## AsLaNRu (space group P4/nmm), (100) face, 6.1 Å film
r2SCAN meta-GGA results
work function Φ: 3.36 eV

## TaSe2H (space group R3m), sheet, 1 layer
HSE12s results
computed minimum direct band gap: 3.312 eV

## intermetallic Zr$_4$NiSn (space group P4/mcc), Pb on the Sn site, 1 in 4
HSE06 hybrid DFT results
energy of substitution: 0.84 eV

## scheelite-type calcium molybdate, Sn on the Ca site, 1 in 4
DFT-LDA results
computed width of the largest electronic gap close to E$_F$: 2.245 eV
computed gap between the highest occupied and lowest unoccupied levels: 2.245 eV
measured: undoped CaMoO4 (tetragonal scheelite, I41/a): band gap 3.79 eV (powder, UV-vis diffuse reflectance)

## Ru2CuAl6 (space group C2/m), (100) surface, 8.4 Å film
r2SCAN meta-GGA results
nearest-neighbor distance averaged over all atoms: 2.552 Å
film thickness t from the outermost nuclear positions: 6.966 Å
shortest nearest-neighbor distance: 2.486 Å

## N$_2$TeZr$_2$ (space group P$\bar{3}$m1), Nb on the Zr site, 1 in 12
HSE06 hybrid DFT results
remark: doubtful: it includes the strain energy of another functional's geometry
energy of substitution: 2.20 eV

## Ga$_3$InSSe$_3$, freestanding sheet
HSE06 hybrid DFT results
ionisation energy: 6.41 eV

## LiFePb2O6 (space group R3), neutral Pb vacancy (site 2 of 2), 40-atom cell
r2SCAN meta-GGA results
density of states N(E) averaged over approximately E$_F$ ± 0.4 eV: 0.152 states/eV per atom
DOS spin polarization near E$_F$: -78.92 %
total spin moment per cell: 8.079 Bohr magnetons
maximum spin magnetic moment on a single atom: 1.915 Bohr magnetons

## intermetallic IrPt$_2$Sn$_4$ (space group R$\bar{3}$m)
HSE06 hybrid DFT results
remark: doubtful: it includes the strain energy of another functional's geometry
formation energy from the elements: -0.51 eV/atom

## titanium orthosilicate (space group F$\bar{4}$3m), neutral H interstitial, 24-atom cell, from the pure elements
r²SCAN+D3(BJ) results
E$_f$: 2.17 eV

## intermetallic Ni$_2$Au$_3$CuSn$_6$ (space group P$\bar{3}$1m), (11$\bar{2}$0) face, 3.6 Å film
HSE06 hybrid DFT results
computed VBM–CBM gap: 0.00 eV

## intermetallic CrRu$_2$Sn (space group R$\bar{3}$m), Fe on the Cr site, 1 in 8
revTPSS results
DOS spin polarization near E$_F$: 13.24 %
total spin moment per cell: 2.38 Bohr magnetons
maximum spin magnetic moment on a single atom: 3.176 Bohr magnetons

## BiC$_2$SnY$_4$ (space group P$\bar{6}$m2), neutral C vacancy, 32-atom cell, from the pure elements
PET-OMAD-S (machine-learned potential) results
E$_f$: 1.18 eV

## intermetallic Sr$_2$MgAg$_3$Bi$_4$ (space group P$\bar{4}$m2), neutral Mg interstitial, 30-atom cell, from the pure elements
DFT (PBEsol) results
E$_f$: 2.05 eV

## intermetallic LaCo$_2$ (space group P6/mmm)
OFR2 results
net magnetic moment μ: 0.46 μB per atom

## MgAl2O4 spinel (space group Fd-3m), Pb substituting for Mg, 1 in 8
HSEsol results
computed width of the largest electronic gap close to E$_F$: 4.187 eV
computed gap between the highest occupied and lowest unoccupied levels: 4.187 eV

## yttrium oxyorthogermanate (space group C2/c), C on the O site (site 5 of 5), 1 in 20
HSE06 hybrid DFT results
computed width of the largest electronic gap close to E$_F$: 3.023 eV
computed gap between the highest occupied and lowest unoccupied levels: 3.023 eV
total spin moment per cell: 2 Bohr magnetons
maximum spin magnetic moment on a single atom: 1.024 Bohr magnetons

## Sr2RuRhSi2 (space group P-4m2), neutral B interstitial, 24-atom cell, from the pure elements
rev-vdW-DF2 results
remark: doubtful: it includes the strain energy of another functional's geometry
E$_f$: 0.98 eV

## Zr8Ir3Rh3Co2 (space group Cm)
r²SCAN+rVV10 results
volume: 17.6 Å³ per atom

## yttrium scandium nitride (YSc$_2$N$_3$) (space group Pmmn), (100) face, 6.5 Å film
DFT (PBEsol) results
ionisation energy: 3.13 eV

## intermetallic Ti$_3$CuZn$_2$ (space group P4/mmm), neutral Ti vacancy (next to 4 Cu, 4 Ti and 4 Zn), 24-atom cell, from the pure elements
optPBE-vdW results
remark: doubtful: it includes the strain energy of another functional's geometry
E$_f$: 1.77 eV

## AuInBi (space group P63mc), (10-10) surface, 7.8 Å film
SevenNet-0 (machine-learned potential) results
surface energy γ: 0.19 J m-2

## FeCoNi8 (space group P4/m)
DFT (PBEsol) results
bulk modulus: 229 GPa

## scandium zinc chromium oxide (ScZnCrO$_4$) (space group Imma), F on the O site (next to 2 Cr, 1 Sc and 1 Zn), 1 in 16
DFT (PBEsol) results
cell length a: 5.887 Å
cell length b: 6.177 Å
lattice parameter c: 8.486 Å
⟨d⟩ from the doped site to its 4 NNs: 2.237 Å
volumetric strain based on volume per atom: 1.595 %